crystal & symmetry & case & measured & theory & remark & result \\
\hline
Pb2 Se1 Te1 & - & two-dimensional (2D) nanosheet & - & GW (G0W0 from r2SCAN) & - & calculated bandgap energy 1.8 eV \\
Pb1 Se2 Zn1 & I$\bar{4}$2d, tetragonal & - & - & r²SCAN & doubtful: it relaxed to a cell whose proportions differ from the given one's by over 8% & hole effective mass (harmonic mean over directions) 0.838 mₑ \\
Cd1 Mg1 Pb2 Se6 Sn2 & C2, monoclinic & - & - & vdW-DF-cx & - & calculated E$_{g}$ (direct) 0.468 eV \\
Al5 S4 Si1 & I4/m, tetragonal & - & - & r²SCAN & doubtful: this method may have relaxed the cell to another structure than the given one & density of electronic states g(E) within roughly 0.2 eV on either side of the Fermi level 0.219 states/eV per atom \\
Pb2 Se1 Sn2 Te3 & C2/m, monoclinic & - & - & GGA-PBEsol & - & mass density 7.475 g cm⁻³; mean nearest-neighbour distance 3.077 angstrom; unit-cell edge length a 14.72 angstrom; b-axis lattice constant 4.444 angstrom; c 7.678 angstrom; β (conventional cell) 99.97 deg \\
Cs2H2Te & C2/c & +1% biaxial strain in the (010) plane & - & PET-OMAD-S (machine-learned potential) & - & volume per atom 33 Å3/atom \\
Ga1 Y1 & Cmcm, orthorhombic & +1% axial strain in the [100] direction & unstrained Ga1 Y1 (Cmcm): volume = 23.79 Å³/atom (diffraction) & PET-OMAD-S (machine-learned potential) & - & volume per atom 23 Å3/atom \\
Cd2 N3 Ta1 & C2/m, monoclinic & - & - & TASK & - & calculated E$_{g}$ (direct) 1.938 eV \\
Ga1 Ir2 Mn2 Si1 Ti2 & C222, orthorhombic & magnetic configuration: parallel & - & BLYP & - & total magnetic moment per atom 0.1 Bohr magnetons per atom \\
F6 Pd1 S2 & P$\bar{1}$, triclinic & - & - & rev-vdW-DF2 & - & volume per atom 15 Å3/atom \\
BaCaAu2As2 & P-3m1 & - & - & r²SCAN & - & unit-cell edge length a 4.491 angstrom; c 8.513 angstrom; mass density 8.055 g cm⁻³; mean nearest-neighbour distance 2.836 angstrom \\
HfAl2F8 & C2/m & +2% biaxial strain in the (010) plane & - & TM & - & hole effective mass (harmonic mean over directions) 1.908 mₑ \\
Cd2 Hg1 S3 & I4/mmm, tetragonal & - & - & r²SCAN & doubtful & heat of formation -0.5 eV atom⁻¹ \\
Co1 Ni1 Si2 Zr2 & C2/m, monoclinic & - & - & HSE06 & - & Debye temperature from elastic constants 558.5 K \\
C2 Cl3 N1 & P2$_{1}$/c, monoclinic & 1.5 GPa & - & r2SCAN+D3(BJ)-ATM & - & hole effective mass (harmonic mean over directions) 2.887 mₑ \\
YNiIn & P-62m & - & - & LDA (VWN) & - & density of electronic states g(E) within roughly 0.2 eV on either side of the Fermi level 0.804 states/eV per atom \\
Co1 Cu3 & Cmcm, orthorhombic & spiral order, spins rotating in 90° steps & - & HSE06 & - & calculated bandgap energy 0.0 eV \\
Ag1 Al4 Cu1 Ni6 & I4/mmm, tetragonal & - & - & AM05 & - & density of electronic states g(E) within roughly 0.4 eV on either side of the Fermi level 0.487 states/eV per atom \\
Ti5ZnGa2 & I4/mmm & - & - & MS2 & - & density of electronic states g(E) within roughly 0.2 eV on either side of the Fermi level 0.915 states/eV per atom \\
Hg1 Se1 Te4 Zn4 & I4mm, tetragonal & - & - & HSE06 & - & heat of formation -0.3 eV atom⁻¹ \\
Cd1 Nb8 & I4/mmm, tetragonal & - & - & r²SCAN & - & volume per atom 18 Å3/atom \\
Bi8 Pd1 Rh2 Zn1 & Pmmm, orthorhombic & - & - & r2SCAN+D3(BJ)-ATM & - & volume per atom 26 Å3/atom \\
As1 Ge1 Mg1 Sb1 & Ama2, orthorhombic & ordering with C2 symmetry, 58% of pairs unlike & - & MS2 & - & calculated bandgap energy 0.0 eV \\
Ag3 Mn2 & I4/mmm, tetragonal & - & - & GGA-PBEsol & not the ground state & heat of formation 0.3 eV atom⁻¹ \\
In1 Pt1 Sr1 & Pnma, orthorhombic & - & - & HSE06 & doubtful: it includes the strain energy of another functional's geometry & heat of formation -0.9 eV atom⁻¹ \\
Cr1 Mo2 N4 Ta1 & P$\bar{3}$m1, trigonal & - & - & r²SCAN & - & C$_{33}$ 781.4 GPa; C$_{44}$ 229.1 GPa; Poisson's ratio from the Hill-averaged bulk and shear moduli 0.242; longitudinal acoustic velocity (polycrystalline average) 8.014 km s⁻¹; transverse wave speed c$_{T}$ in a polycrystalline solid 4.673 km s⁻¹; Debye temperature from elastic constants 722.7 K \\
alpha-CF$_{4}$ & - & 0.5 GPa & - & HSE06+D3 & - & calculated E$_{g}$ (direct) 12.03 eV \\
C4 Ca3 Co1 & C2/m, monoclinic & - & - & r2SCAN+rVV10 & - & density of electronic states g(E) within roughly 0.2 eV on either side of the Fermi level 0.301 states/eV per atom \\
Hg1 V1 & Pm$\bar{3}$m, cubic & - & - & AM05 & not the ground state; doubtful & heat of formation 0.5 eV atom⁻¹ \\
Ca1 La2 Zn6 & P6/mmm, hexagonal & +1.5% axial strain in the [0001] direction & - & PET-OMat-S (machine-learned potential) & - & volume per atom 23 Å3/atom \\
ZnTi2Te4 & C2/m & - & - & r²SCAN & - & mass density 6.364 g cm⁻³; mean nearest-neighbour distance 2.778 angstrom; unit-cell edge length a 14.71 angstrom; b-axis lattice constant 3.877 angstrom; c 6.971 angstrom; β (conventional cell) 118.2 deg \\
Co1 Pd2 & Immm, orthorhombic & udud magnetic order & - & LDA & - & total magnetic moment per atom 0.0 Bohr magnetons per atom \\